Calculated properties

- B3As2Sb (I-4m2): PET-OMAD-S (machine-learned potential) (remark: without LO-TO splitting) highest-frequency Γ mode without LO–TO splitting 684 cm⁻¹
- L12 Ag3Au (Pm-3m): GGA-PBEsol (remark: without LO-TO splitting) highest-frequency Γ mode without LO–TO splitting 173 cm⁻¹
- zinc-blende CdSe (#216): GGA-PBEsol (remark: without LO-TO splitting) highest-frequency Γ mode without LO–TO splitting 168 cm⁻¹ [experiment: zone-centre TO phonon = 169 cm⁻¹ (zincblende, 300 K)]
- AlN₃ScY (#156): GGA-PBEsol (remark: without LO-TO splitting) highest-frequency Γ mode without LO–TO splitting 659 cm⁻¹
- BeS₂Zn (#115): GGA-PBEsol (remark: without LO-TO splitting) highest-frequency Γ mode without LO–TO splitting 566 cm⁻¹
- zircon-type LuO₄V (#141), at 3 GPa: PET-OMAD-S (machine-learned potential) (remark: without LO-TO splitting) highest-frequency Γ mode without LO–TO splitting 877 cm⁻¹ [experiment: LuO4V (I41/amd) at ambient pressure: highest zone-centre phonon = 900 cm⁻¹ (single crystal, polarized micro-Raman spectroscopy)]
- merenskyite (PdTe₂), +1.2% biaxial strain in the (0001) plane: GGA-PBEsol (remark: without LO-TO splitting) highest-frequency Γ mode without LO–TO splitting 180 cm⁻¹
- Al₂CuNi (#123), on the lattice of PtCuAl2: GGA-PBEsol (remark: without LO-TO splitting) highest-frequency Γ mode without LO–TO splitting 298 cm⁻¹
- C49 Si₂Zr: PET-OMAD-S (machine-learned potential) (remark: without LO-TO splitting) highest-frequency Γ mode without LO–TO splitting 437 cm⁻¹
- β-HNi: GGA-PBE (remark: without LO-TO splitting) highest-frequency Γ mode without LO–TO splitting 525 cm⁻¹
- B1 MgS, at 10 GPa: GGA-PBEsol (remark: without LO-TO splitting) highest-frequency Γ mode without LO–TO splitting 315 cm⁻¹ [experiment: MgS (Fm-3m) at ambient pressure: highest zone-centre phonon = 240 cm⁻¹ (infrared spectroscopy)]
- C15 Al₂Ca: GGA-PBEsol (remark: without LO-TO splitting) highest-frequency Γ mode without LO–TO splitting 361 cm⁻¹
- AgBiBr₆Cs₂ (#225), at 3 GPa: GGA-PBEsol (remark: without LO-TO splitting) highest-frequency Γ mode without LO–TO splitting 206 cm⁻¹ [experiment: AgBiBr6Cs2 (Fm-3m) at ambient pressure: highest zone-centre phonon = 177.3 cm⁻¹ (single crystal, multi-wavelength Raman spectroscopy)]
- CdMg2Bi2 (P-3m1): GGA-PBEsol (remark: without LO-TO splitting) highest-frequency Γ mode without LO–TO splitting 202 cm⁻¹
- AlB2-type B₂Y (#191): DFT-LDA (remark: without LO-TO splitting) highest-frequency Γ mode without LO–TO splitting 639 cm⁻¹
- L1₁-ordered CuPt: r²SCAN (remark: without LO-TO splitting) highest-frequency Γ mode without LO–TO splitting 238 cm⁻¹
- wurtzite ZnS (P63mc), +1% uniaxial strain along [0001]: AM05 (remark: without LO-TO splitting) highest-frequency Γ mode without LO–TO splitting 328 cm⁻¹ [experiment: unstrained ZnS (F-43m): highest zone-centre phonon = 277 cm⁻¹ (Raman scattering at room temperature)]
- Au2S (Pn-3m), -1% biaxial strain in the (001) plane: GGA-PBEsol (remark: without LO-TO splitting) highest-frequency Γ mode without LO–TO splitting 413 cm⁻¹
- CsCl-type LaTl (Pm-3m): PET-OMAD-S (machine-learned potential) (remark: without LO-TO splitting) highest-frequency Γ mode without LO–TO splitting 78 cm⁻¹
- Al₆Ru (#148): GGA-PBEsol (remark: without LO-TO splitting) highest-frequency Γ mode without LO–TO splitting 393 cm⁻¹
- ZrO2 (P42/nmc): GGA-PBEsol (remark: without LO-TO splitting) highest-frequency Γ mode without LO–TO splitting 641 cm⁻¹ [experiment: highest zone-centre phonon = 648 cm⁻¹ (tetragonal, powder, Raman spectroscopy)]
- NbRh3 (Pm-3m): GGA-PBEsol (remark: without LO-TO splitting) highest-frequency Γ mode without LO–TO splitting 221 cm⁻¹
- As₂Be₂Ca (#164): GGA-PBEsol (remark: without LO-TO splitting) highest-frequency Γ mode without LO–TO splitting 470 cm⁻¹
- Cu₃Pt (#221): GGA-PBEsol (remark: without LO-TO splitting) highest-frequency Γ mode without LO–TO splitting 242 cm⁻¹